Computed values

Sb on the Pt site in PtS2O8 [No. 12] (1/4 substitution) was studied in HSE06+D3(BJ) (remark: doubtful), where its theoretical width of the largest electronic gap close to EF equals 1.360 eV.

Within r2SCAN+D3(BJ), neutral interstitial Te in CdHg2ZnTe4 [No. 1] (32 atoms per supercell) is found to have a theoretical width of the largest electronic gap close to EF of 0.416 eV and a theoretical energy separation between the highest filled and lowest empty states of 0.416 eV.

Bi on the Te site in MgTe [No. 44] (doped at 1 in 16, biaxially strained by +0.5% in the (110) plane) was studied in hybrid DFT (HSE06), where its theoretical width of the largest electronic gap close to EF equals 1.853 eV, its total magnetization of the cell equals 1 μB and its largest atomic spin magnetic moment equals 0.315 μB. In the lab, undoped MgTe (F-43m) shows a band gap of 3.6 eV.

Within M11, a neutral S-on-Te antisite in Ga2STe2 [Imm2] (35-atom cell) is found to have a theoretical width of the largest electronic gap close to EF of 6.813 eV and a theoretical energy separation between the highest filled and lowest empty states of 6.813 eV.

Within DFT-LDA, a neutral In vacancy (site 2 of 3) in In3Al2N3P2 [Cm] (30-atom cell) is found to have a theoretical width of the largest electronic gap close to EF of 0.541 eV and a theoretical energy separation between the highest filled and lowest empty states of 0.000 eV.

Within r2SCAN+rVV10, Bi substituting for V (site 3 of 3) in Ba2V3O9 [P21] (1 in 6) is found to have a theoretical width of the largest electronic gap close to EF of 1.377 eV and a theoretical energy separation between the highest filled and lowest empty states of 1.377 eV.

Within r2SCANh, As on the W site in Ba3W2O9 [No. 167] (1/4 substitution) is found to have a theoretical width of the largest electronic gap close to EF of 3.951 eV, a theoretical energy separation between the highest filled and lowest empty states of 0.856 eV, a total magnetization of the cell of 1 μB and a largest atomic spin magnetic moment of 0.243 μB.

Within PBEsol0, Te on the Be site in wurtzite-derived BeSiN2 (1/8 substitution) is found to have a theoretical width of the largest electronic gap close to EF of 2.798 eV and a theoretical energy separation between the highest filled and lowest empty states of 2.798 eV.

A neutral Pb vacancy (next to 7 F) in Pb7F12Cl2 [P-6] (42-atom cell) was studied in DD-RSH-CAM, where its theoretical width of the largest electronic gap close to EF equals 4.043 eV and its theoretical energy separation between the highest filled and lowest empty states equals 4.043 eV.

Au on the Hg site in ordered Mg0.75Hg0.25Se [No. 31] (1/4 substitution) was studied in hybrid DFT (HSE06), where its theoretical width of the largest electronic gap close to EF equals 1.504 eV, its theoretical energy separation between the highest filled and lowest empty states equals 0.699 eV, its total magnetization of the cell equals 1 μB and its largest atomic spin magnetic moment equals 0.280 μB.

Within hybrid DFT (HSE06), Te substituting for S (next to 3 Cd and 3 Pb) in Pb2CdS3 [P-3m1] (1 in 27) is found to have a theoretical width of the largest electronic gap close to EF of 1.336 eV and a theoretical energy separation between the highest filled and lowest empty states of 1.336 eV.

A neutral Mg antisite on the Cd site (site 1 of 2) in MgCd2HgS4 [No. 6] (32 atoms per supercell) was studied in HISS, where its theoretical width of the largest electronic gap close to EF equals 2.664 eV and its theoretical energy separation between the highest filled and lowest empty states equals 2.664 eV.